Within mBEEF, KLaTi2O6 [#12] (remark: doubtful: it includes the strain energy of another functional's geometry) is found to have a formation energy from the elements of -3.32 eV per atom.
Within WC, rutile germanium dioxide (+3% shear deformation between [001] and [100]) is found to have a calculated minimum vertical band gap of 1.409 eV. In the lab, unstrained GeO2 (rutile, P42/mnm) shows a band gap of 4.68 eV (10 K, optical absorption).
Within GGA-PBEsol, TaRh2Al3 [#123] is found to have a D(E) averaged from about 0.4 eV below to about 0.4 eV above EF of 0.354 states/eV per atom and a highest Γ-point phonon frequency of the simulation cell of 398.7 1/cm.
PdCu3 [#25] was studied in HSE, where its D(E) averaged from about 0.2 eV below to about 0.2 eV above EF equals 0.239 states/eV per atom and its ⟨vF⟩ equals 9.034 10⁵ m/s.
Within WC, LaY2In3 [P4/mmm] is found to have a V/N of 26.9 A^3/atom.
Within r²SCAN+rVV10, TaPt5 [#65] is found to have a formation energy from the elements of -0.57 eV per atom.
Sn3S2BrCl [#8] (fixed Pb3S2BrCl cell) was studied in GGA-PBEsol (remark: without LO-TO splitting), where its top zone-centre optical mode equals 241 1/cm.
Y2PdSi [Amm2] was studied in PET-OMAD-S (machine-learned potential), where its V/N equals 21.8 A^3/atom.